[TM] OsGe (P213): formation energy = 0.0 eV/atom
[SevenNet-0 (machine-learned potential)] TaPt₄ (No. 12), neutral nitrogen in an interstitial position, 30-atom supercell, Pt-rich conditions: formation energy = 1.7 eV
[SOGGA] Pd₃Ni, thin film exposing the (0001) face, ~9 Å thick, outermost Pd replaced by Pt: work function = 5.6 eV
[r2SCAN meta-GGA] LaScPd₆ (No. 123), substitutional indium impurity at the palladium site (next to 8 Pd and 4 Sc), 1/24 substitution: density of states within about 0.4 eV of the Fermi level = 0.208 states/eV per atom
[r2SCAN meta-GGA] Ru₃RhAl₄(110) surface (No. 123), thickness t = 4.2 Å: work function = 4.8 eV
[r2SCAN meta-GGA] Ga₅NP₃As (No. 160): volume = 19 Å³/atom
[HSE06 hybrid DFT] Y5Pd4In (P4/mmm), (110) surface, 9.9 Å film: calculated band gap = 0.0 eV
[r2SCAN+rVV10] MnAuCu₆ (No. 187), neutral manganese-on-copper antisite defect (site 1 of 2), calculated in a cell of 24 atoms (remark: not the ground state): density of states within about 0.4 eV of the Fermi level = 0.378 states/eV per atom, spin polarisation near the Fermi level = -17.03 %, net spin moment of the cell = 17.23 μB, largest spin moment on one atom = 4.101 μB
[optB86b-vdW] rhombohedral Sb (R-3m), Ta substituting for Sb, 1 in 54: density of states within about 0.4 eV of the Fermi level = 0.294 states/eV per atom
[SevenNet-l3i5 (machine-learned potential)] Y₃ScIn₂N₆ (No. 47): shear modulus (Hill average) = 86.36 GPa, Young's modulus (Hill average) = 219.4 GPa, highest zone-centre vibration of the computed cell = 541.0 cm⁻¹, energy of mixing from YScN2 and YInN2 in the Pmmm structure = 20.37 meV/atom, Poisson's ratio (Hill average) = 0.270, longitudinal speed of sound in a polycrystal = 6.600 km/s
[SevenNet-0 (machine-learned potential)] Th2Ge (I4/mcm), (101) surface, 6.9 Å film: surface energy = 0.9 J/m2
[DFT (PBEsol)] Fe5Sn7 (I4mm): density of states within about 0.4 eV of the Fermi level = 0.760 states/eV per atom, spin polarisation near the Fermi level = -44.41 %, largest spin moment on one atom = 1.780 μB
[SG4] Ga₅PAs₃Sb (No. 8): calculated widest gap near the Fermi level = 0.323 eV, calculated gap between filled and empty levels = 0.323 eV
[DFT (PBEsol)] SmCoSi3 (Fmm2), neutral Sm vacancy, 30-atom cell: mean outward shift of the defect site's first shell of neighbours = -0.051 Å, largest shift of a host atom = 0.161 Å
[PET-MAD-S 1.6 (machine-learned potential)] TiMoGe₄ (No. 22): volume = 15 Å³/atom
[BEEF-vdW] Fe₂CoB₂(101) surface (No. 127), thickness t = 5.0 Å: work function = 4.7 eV
[r2SCAN meta-GGA] Sn₂Te₅(010) surface (No. 12), thickness t = 8.6 Å: surface energy = 0.3 J/m2
[HISS] YPd₂Ga, thin film exposing the (100) face, ~7 Å thick, outermost Ga replaced by Al: calculated band gap = 0.0 eV
[rMS-RPBEl] In₂Se (diindium selenide) (No. 164), (11-20) surface, thickness t = 8.1 Å: work function = 3.8 eV
[DFT (PBEsol)] La₅YIn₆(010) surface (No. 71), thickness t = 7.7 Å: surface energy = 1.1 J/m2
[DFT (PBEsol)] zinc-blende MgSe (F-43m), Mo substituting for Mg, 1 in 27: net spin moment of the cell = 4 μB, largest spin moment on one atom = 2.610 μB
[HSE06 hybrid DFT] Y5Ge3 (P63/mcm), Bi substituting for Y (8-fold site), 1 in 20: substitution energy = 1.9 eV
[DFT (PBEsol)] SnGePbSi₅ (No. 8), neutral tin-on-silicon antisite defect (site 3 of 3), calculated in a cell of 32 atoms: density of states within about 0.4 eV of the Fermi level = 0.109 states/eV per atom
[r2SCAN meta-GGA] fluorite calcium difluoride(311) surface, thickness t = 8.2 Å: ionization potential = 7.4 eV [experiment: CaF2 (Fm-3m): ionisation energy 11.96 eV (printed as work function, counted from valence band top)]
[HSE06 hybrid DFT] MgZnGa(001) surface (No. 12), thickness t = 14.8 Å: density of states within about 0.2 eV of the Fermi level = 0.248 states/eV per atom
[r2SCAN meta-GGA] NiCuZnAl (No. 99): density of states within about 0.2 eV of the Fermi level = 0.329 states/eV per atom, mean Fermi velocity = 8.291 10⁵ m/s
[DFT (PBEsol)] Y₂SnC (No. 194): volume = 22 Å³/atom
[HSE12s] WMo₃S₂Te₆ (No. 6), substitutional bismuth impurity at the molybdenum site (site 3 of 3), 1/6 substitution: density of states within about 0.4 eV of the Fermi level = 0.226 states/eV per atom
[r2SCAN meta-GGA] Cu₂TiSeTe₂ (No. 36): lattice constant a = 12.73 Å, lattice constant b = 6.452 Å, lattice constant c = 6.305 Å, density = 6.529 g/cm³, mean distance to the nearest neighbour = 2.461 Å, mean distance from Ti to its 10 nearest neighbours = 2.912 Å
[PET-MAD-S 1.6 (machine-learned potential)] NbGaF₆ (No. 225) (remark: without LO-TO splitting): highest zone-center phonon = 654 cm-1
[vdW-DF-C09] rhombohedral CrCl3 (R-3): magnetic moment = 0.8 μB/atom [experiment: saturation moment per atom 0.75 μB (rhombohedral low-temperature phase, in a saturating field, 2 K, magnetization)]
[r2SCAN meta-GGA] Ba2Pd6GaAs (R-3m), neutral Pd vacancy, 30-atom cell, from the pure elements: formation energy = 1.0 eV